Crystal, Symmetry, Case, expt., Theory, Remark, Calculated bandgap energy [eV]
LaY2ScP4, Imma, "-2.25% biaxial strain in the (001) plane, other dimensions held", -, SOGGA11, -, 0.00
IrN2, P21/c, -2.25% biaxial strain in the (100) plane, -, HSEsol, -, 1.08
Al2Te2S3, C2/m, on the lattice of Ga2Te2S3, -, r2SCAN+rVV10, -, 0.99
Sn3Mo2SSe9, P3m1, -, -, HSE06 hybrid DFT, -, 0.00
NbGe2, I4/mmm, +1.5% (001) biaxial strain, "unstrained NbGe2 (phase not stated): band gap 0 eV (metallic, no gap)", HSE06 hybrid DFT, -, 0.00
La2YCu3O6, C2/m, +3% biaxial strain in the (001) plane, -, DFT (PBEsol), -, 2.39
Ti2Si2O7, C2/m, +0.75% [010] uniaxial strain, -, MS-B86bl, -, 0.00
Ge3Cl2Br4, P-3m1, -, -, HSE06 hybrid DFT, -, 3.07
FeIr2Zn, P4/mmm, -, -, TPSS, -, 0.00
SrAsP, Pna21, -, -, HSE06 hybrid DFT, -, 1.74
FeGe2F6, P-1, -2% (001) biaxial strain, -, rev-vdW-DF2, doubtful: the gap is so narrow that the bands may be crossed or inverted, 0.13
Hf3S4SeTe, P3m1, "+1.6% biaxial strain in the (0001) plane, other dimensions held", -, N12, -, 0.00
Ca2USb2O10, C2/m, -, -, ωB97X, -, 9.47
CsVBr6, F-43m, -, -, DFT-LDA, doubtful: the gap is so narrow that the bands may be crossed or inverted, 0.07
IrPd8, I4/mmm, fixed IrFe8 cell, -, DFT (PBEsol), -, 0.00
FeC4O4, Ibam, -, -, HSEsol, -, 3.14
MgC2, P42/mnm, +1.6% (001) biaxial strain, -, DD-RSH-CAM, -, 4.80
NbSn2S5Se, P3m1, -1.5% [11-20] uniaxial strain, -, HSE06 hybrid DFT, -, 0.00
BaCa2Cu2Si2, R-3m, on the lattice of BaCa2Cu2Ga2, -, r2SCAN meta-GGA, -, 0.00
Ga5NP4, Imm2, on the lattice of Ga5NAs4, -, r2SCAN meta-GGA, -, 0.38
Zr3Pt2NiGe3, P3m1, -1% (11-20) biaxial strain, -, r2SCAN meta-GGA, -, 0.93
CoNi4Cu3, P2/m, "+2% equibiaxial strain in (001), other strain components zero", -, HSE06 hybrid DFT, -, 0.00
face-centered cubic Ar, -, -, band gap 14.2 eV (fcc), HSE06+D3, -, 10.19
Cu3Sn, I4/mmm, -, "Cu3Sn (Cmcm): band gap 0 eV (metallic, no gap)", mBEEF, -, 0.00